Simulation summary

BaNiPu2S4 (Cmcm) | r²SCAN | largest local spin moment inside an integration sphere 4.72 Bohr magnetons | min E(other magnetic orders) − min E(altermagnetic orders) -63 meV per magnetic atom
Ca2Zn5Sn (Cmcm) | r²SCAN | electric field gradient Vzz at Sn -7.46 ×10²¹ V/m² | EFG asymmetry parameter η at the Sn site 0.05
BaPt2SnBi (P21/m) | r2SCAN+rVV10 | density of electronic states at εF 0.45 per eV per atom
Ag3SbTe4 (Pmn21) | r2SCAN+rVV10 | shear modulus 11.2 GPa | E 30.9 GPa | Poisson's ratio 0.38 | calculated density 6.12 g cm⁻³ | hydrostatic bulk modulus 41.8 GPa | elastic anisotropy index Aᵁ 0.42
DyCdInCl6 (P-31c) | HSE06 (remark: 4f levels left out) | computed band-gap energy 3.77 eV
Na2NiOsO6 (P21/c) | r2SCAN+U | convex hull distance ΔE_hull 8 meV per atom | calculated density 6.01 g cm⁻³ | ΔHf (incl. SOC) -1.438 eV per atom
Li2Mn3SbO8 (C2/m) | r2SCAN+U | atomic volume 11.0 Å³ per atom
Mn3O4F2 (P1) | HSE06 | largest sphere-integrated Mn moment magnitude 3.33 Bohr magnetons | largest sphere-integrated O moment magnitude 0.12 Bohr magnetons
Sc3Au2Ga (P4/mmm) | r²SCAN | real part of the dielectric function at 633 nm -2.8 | imaginary permittivity ε″ at 633 nm 15
Li3NpSn2S6 (C2/m) | r²SCAN | density of states at the Fermi level with spin-orbit coupling 0.32 per eV per atom
SrIrAl3 (Imma) | r²SCAN | real part of the dielectric function at 633 nm 8.0 | imaginary permittivity ε″ at 633 nm 20
ScOF (Pbca) | r²SCAN | atomic volume 11.2 Å³ per atom [experiment: ScOF (P21/c): volume 11.46 Å³/atom (diffraction)]
La2CuGa3 (Pmm2) | r²SCAN | electric field gradient Vzz at Cu 6.30 ×10²¹ V/m² | EFG asymmetry parameter η at the Cu site 0.37 | absolute value of eQV_zz/h at the copper nucleus 33.5 MHz | maximum copper nuclear quadrupole resonance (NQR) frequency 17.1 MHz
AgCu2ThCl8 (P-1) | r2SCAN+rVV10 shifted to the HSE06 gap | principal index of refraction at λ = 589 nm with vibration direction 48° from c 1.77 | refractive index at 589 nm in a direction 53° from the b axis 1.79 | principal index of refraction at λ = 589 nm with vibration direction 44° from c 1.94
Ca2Pd3AuAs4 (P-4m2) | r²SCAN | average Bader volume of Ca 14.3 Å^3 | average Bader volume of Pd 20.2 Å^3 | average Bader volume of Au 22.7 Å^3 | average Bader volume of As 21.0 Å^3
Pd5Pt5Cu2 (C2/m) | r²SCAN | formation energy -0.07 eV per atom